DFT results

HSE12+SOC run on ordered SnS1.6Se0.4 (C2/m), ultrathin sheet, 1 layer finished: calculated energy gap = 2.03 eV; vs experiment: bulk SnS1.6Se0.4 (alloy, P-3m1): optical gap 1.9 eV (300 K, piezoreflectance)
HSE06 run on CdZn5S6 (Cm), neutral missing S atom (site 5 of 6), 24-atom cell, from the pure elements (remark: doubtful: it includes the strain energy of another functional's geometry) finished: E_f = 3.31 eV
r2SCAN run on TiS (I4_1md), Zr incorporated on the Ti sublattice, 1 in 18 finished: a = 3.245 Å, cell length c = 11.39 Å, average nearest-neighbor distance at the 6-coordinate dopant site = 2.545 Å, relative variation of the volume per atom = 1.316 %
LDA run on Mg2Cd3Zn3O8 (Pm) finished: calculated maximum gap around the Fermi energy = 0.537 eV, calculated ε(lowest unoccupied) − ε(highest occupied) = 0.537 eV